DFT results

We ran DFT (r2SCAN) on AgPtTe4 (#10) and found that its density is 8.43 g/cm³, its energy above competing phases is 39 meV/atom, its cohesive energy is 3.14 eV/atom and its states at Fermi level is 0.42 per eV per atom.

We ran RPBE on the (010) surface of Ta8Sn (C2/m) (slab: large) and found that its adsorption energy of H by RPBE is -0.93 eV, its adsorption energy of OH by RPBE is -1.672 eV and its adsorption energy of H less that of OH by RPBE is 0.74 eV.

When Sr3AlHO4 (#140) is calculated with r2SCAN+U ΔSCF, scaled to measurement, the estimated energy of Ce³⁺'s lowest 4f-5d absorption is 3.23 eV.

When Bi16Zr7SiO40 (#8) is calculated with r2SCANh, the theoretical band gap is 2.64 eV.

When Ag2CdSnSeS3 (Pc) is calculated with the study of doping limits (r2SCAN+rVV10, against HSE06's band edges), the p-type doping limit above the valence-band top is 0.55 eV and the n-type doping limit below the conduction-band bottom is 0.136 eV.

When Ca4Ta2O9 (#165) is calculated with DFT (r2SCAN), the density is 5.49 g/cm³, the energy above competing phases is 16 meV/atom and the cohesive energy is 6.63 eV/atom.

When Sc2Rh3In(11-20) surface (#164) is calculated with the study of adsorption in HSE06 (starting from r2SCAN's structures), the adsorption energy of CO by HSE06 is -2.062 eV.

When Ga2CrTe4 (#164) is calculated with r2SCAN+rVV10 (remark: the magnetic order is undecided), the largest atomic moment is 3.59 μB, the magnetisation is 0.21 T, the size of the spin polarisation at Fermi level is 61 % and the lead of parallel spins over the best other order is 2 meV per magnetic atom.

When ordered Ga0.25Al1.75O3(10-11) surface (#148) is calculated with DFT (r2SCAN), the surface energy is 1.84 J/m².

We ran DFT (r2SCAN) on the (110) surface of TiPd2Cu (I4/mmm) and found that its surface energy is 2.16 J/m².

We ran DFT-PBEsol on Ba3CrO6 (#148) and found that its net moment is 0.00 μB per atom.

We ran DFT (r2SCAN) on ordered Ta1.5Nb0.5Ru (#65) and found that its bulk modulus is 245 GPa.

Experimentally, Ca2FeReO6 (P21/c) has a bulk modulus of 189 GPa (powder, 295 K, synchrotron XRD in a diamond anvil cell to about 30 GPa). When double perovskite Ca2FeReO6 is calculated with DFT (r2SCAN), the bulk modulus is 175 GPa.

We ran DFT (r2SCAN) on AlSbO4 (#60) and found that its shear modulus is 150 GPa and its Young's modulus is 371 GPa.

We ran r2SCAN+rVV10 on Pb4Sb3(10-17) surface (#166) and found that its work function is 4.27 eV.

When PdW23N48 (#21) is calculated with DFT (r2SCAN), the net moment is 0.00 μB per atom.

We ran DFT-PBEsol on In2Ga4O9 (#12) and found that its volume is 11.7 Å³ per atom.

When LaHo2Si4 (#71) is calculated with DFT (r2SCAN), the mean energy of a set of vacancies is 1.38 eV.

When Ba2CuCd(0001) surface (#194) is calculated with r2SCAN+rVV10, the surface energy is 0.26 J/m².

When Hg7Cd8PtSe8S8 (#1) is calculated with r2SCAN+rVV10, the density is 6.64 g/cm³, the energy above competing phases is 97 meV/atom and the cohesive energy is 2.57 eV/atom.

When Ag3AuS2(11-20) surface (#166) is calculated with DFT (r2SCAN) (remark: perhaps lowered by a distortion), the surface energy is 0.22 J/m².

We ran DFT (r2SCAN) on Pd5Au5In2 (#12) and found that its bulk modulus is 156 GPa.

When the (133) surface of Mn8Si (Fmm2) is calculated with DFT (r2SCAN), the surface energy is 1.58 J/m².

We ran r2SCAN+U on Rb2NiO2 (#139) and found that its theoretical least direct gap is 2.74 eV.